Computed values

HSE06 run on PbGeSe2 (space group Cm) finished: calculated electronic band gap = 0.68 eV
AM05 run on CsNaGeF6 (space group C2) finished: calculated electronic band gap = 6.19 eV
HISS run on cesium tetrahydroborate, thin (001)-oriented layer, thickness: approx. 14 Å, indexing: ordered cell, substitution: F for outermost H finished: calculated electronic band gap = 6.90 eV
HSE06 run on Sr2PtH6(110) (space group Cmce), d_slab = 5.1 Å finished: calculated electronic band gap = 3.43 eV
HSE03 run on Rb2KOCl (space group Cmcm) finished: calculated electronic band gap = 2.12 eV
HSEsol run on RhCoPt2 (space group R-3m), (11-20) surface, 6.7 Å film finished: calculated electronic band gap = 0.00 eV
PBEsol run on BaPdCuSb2(100) (space group P4/nmm), d_slab = 9.3 Å finished: calculated electronic band gap = 0.00 eV
GW (G0W0 from HSE06) run on KTlHgSnTe4 (space group I222) finished: calculated electronic band gap = 1.73 eV
RS-DDH run on Zn3Sn5O8 (space group P4mm) finished: calculated electronic band gap = 2.01 eV
HSE06 run on PdRu6 (space group C2/m) finished: calculated electronic band gap = 0.00 eV
HSE06 run on ZrTaAlC (space group P63mc), (10-10) surface, 13.7 Å film finished: calculated electronic band gap = 0.00 eV
HSE06 run on NaBeSb(11-20) (space group P6_3/mmc), d_slab = 8.3 Å finished: calculated electronic band gap = 1.86 eV
PBEsol run on imiterite Ag2HgS2(010), d_slab = 11.8 Å finished: calculated electronic band gap = 0.47 eV
MVS run on Hf2C(10-11) (space group R-3m), d_slab = 11.1 Å finished: calculated electronic band gap = 0.00 eV
HSE06 run on MnAuO3(100) (space group P2_1/m), d_slab = 4.4 Å (remark: not the ground state) finished: calculated electronic band gap = 2.95 eV
WC run on alpha-cristobalite SiO2 (space group P41212), (101) surface, 12.3 Å film finished: calculated electronic band gap = 5.99 eV; vs experiment: bulk SiO2 (quartz, P3121): band gap 9.0 eV (approximate)
HISS run on Ag3Te(0001) (space group P6_3/mmc), d_slab = 9.5 Å finished: calculated electronic band gap = 0.00 eV
PBE0-1/3 run on hafnium(IV) selenide (space group R-3m) finished: calculated electronic band gap = 2.20 eV; vs experiment: HfSe2 (CdI2-type layered hexagonal, P-3m1): band gap 1.22 eV (single crystal, 300 K, optical absorption)
r2SCAN+SOC run on HfAsP(100) (space group P4/nmm), d_slab = 7.2 Å finished: calculated electronic band gap = 0.00 eV
HSE06 run on Cs5CuSb2 (space group R-3m) finished: calculated electronic band gap = 1.39 eV
HISS run on MgCd4Se5, thin (010)-oriented layer, thickness ≈ 9 Å, indexed as {110} in the underlying cubic cell, S substituted for the outermost Se finished: calculated electronic band gap = 3.00 eV
HSE06 run on Ga6AlInAs7Sb (space group Cm) finished: calculated electronic band gap = 1.02 eV
r²SCAN run on RaPo3 (space group P4/mbm) finished: calculated electronic band gap = 0.93 eV
HISS run on Zr4NiZn3(110) (space group P4/mmm), d_slab = 4.6 Å finished: calculated electronic band gap = 0.00 eV